Computed values

Task: estimate the r2SCAN result for AcCdInO4 in #15.
Answer: cell volume per atom 15.9 Å^3/atom

Task: estimate the HSE06 result for O'3-NaNiO2.
Answer: cell volume per atom 9.8 Å^3/atom
In experiments on it, the volume is 9.98 Å³/atom (diffraction).

Q: What does r2SCAN give for Na2SnTaN3 in P63mc?
A: The cell volume per atom is 14.0 Å^3/atom.

Task: estimate the r2SCAN result for Cs2HfF6 in #164.
Answer: cell volume per atom 19.6 Å^3/atom
When it is measured, the volume is 19.65 Å³/atom (diffraction).